{"formula": "ordered Sn₀.₅Ge₀.₅O₂", "sg": "Cmmm", "case": "uniaxially strained by +2.4% along [010]", "xc": "GW (G0W0 from PBE)", "computed smallest direct gap [eV]": 2.534}
{"formula": "rhombohedral perovskite rubidium germanium iodide", "case": "(101̄0) plane strained biaxially by +3%", "xc": "DFT-PBEsol", "remark": "doubtful: the k-mesh, or the interpolation on it, may be too coarse", "computed smallest direct gap [eV]": 0.546}
{"formula": "CaSn₃O₄", "case": "isolated sheet, at the lattice parameters of PbSn₃O₄", "xc": "HSE06@PBE", "computed smallest direct gap [eV]": 2.529}
{"formula": "TlGeI₃", "sg": "R3m", "xc": "GW (G0W0 from LDA)", "computed smallest direct gap [eV]": 1.466}
{"formula": "CuGaSeTe", "sg": "Cc", "xc": "DFT-HSE06", "computed smallest direct gap [eV]": 1.296, "measured": "CuGaSeTe (I-42d): band gap 1.5 eV (film, optical transmittance and reflectance)"}
{"formula": "ordered In₀.₅Ga₀.₅P₀.₅As₀.₅", "sg": "P4̄m2", "case": "(001) plane strained biaxially by +1.5%", "xc": "LAK", "computed smallest direct gap [eV]": 0.918}
{"formula": "ordered In₀.₅Al₀.₅Sb", "sg": "P3m1", "case": "uniaxially strained by -1% along [112̄0]", "xc": "GLLB-SC", "computed smallest direct gap [eV]": 0.858}
{"formula": "ordered MoS₁.₅Se₀.₅", "case": "isolated sheet", "xc": "DFT-PBE", "computed smallest direct gap [eV]": 1.707}